Computed values

Crystal	Space group	Case	Method	Volume [A^3/atom]	observed
ScInN₂	No. 166	+2.4% isotropic strain within the (0001) plane	PBE	12.7	-
Rh	No. 194	-	r2SCAN	13.8	Rh (Fm-3m): volume 13.75 Å³/atom (diffraction)
WMoSeTe₃	No. 156	+2.4% isotropic strain within the (0001) plane	rev-vdW-DF2	25.2	-
Sn₅MgO₆	No. 99	pressure: 8 GPa	PET-MAD-S 1.6+D3(BJ) (machine-learned potential)	14.5	-
CoPtTe₂	No. 164	-	PBE	19.9	-
rock-salt CaO	-	pressure: 6 GPa	TPSS	13.3	CaO (Fm-3m) at ambient pressure: volume 13.97 Å³/atom (293 K, diffraction)
IrMoO₅	No. 38	+1.2% isotropic strain within the (001) plane	PBEsol	13.1	-
NbN	Fm-3m	-	r2SCAN	10.7	volume 10.52 Å³/atom (diffraction)